## monoclinic PdSnS4 [C2/m, monoclinic]
r²SCAN+D3(BJ) results
lattice constant a: 11.25 Å
lattice constant b: 3.603 Å
lattice constant c: 6.184 Å
density: 4.764 g/cm³
mean distance to the nearest neighbour: 2.425 Å
β of the conventional cell: 100.7 °

## trigonal CaScCu2Ge2 [P-3m1, trigonal]
r²SCAN results
lattice constant a: 4.213 Å
lattice constant c: 7.101 Å
density: 5.437 g/cm³
mean distance to the nearest neighbour: 2.618 Å

## rhombohedral CuBiS2 [R-3m, rhombohedral]
r²SCAN results
lattice constant a: 4.193 Å
lattice constant c: 21.42 Å
density: 5.143 g/cm³
mean distance to the nearest neighbour: 2.287 Å
experimental value: CuBiS2 (emplectite, Pnma): density = 6.429 g/cm³ (calculated from X-ray cell)

## chalcopyrite CdGeAs2, at 2 GPa
r²SCAN results
lattice constant a: 5.926 Å
lattice constant c: 11.16 Å
density: 5.673 g/cm³
mean distance to the nearest neighbour: 2.472 Å
mean distance from the Cd site to its 4 nearest neighbours: 2.620 Å
experimental value: CdGeAs2 (I-42d) at ambient pressure: a = 5.946, c = 11.213 Å; CdGeAs2 (chalcopyrite, I-42d) at ambient pressure: density = 5.6 g/cm³ (298 K, crystalline)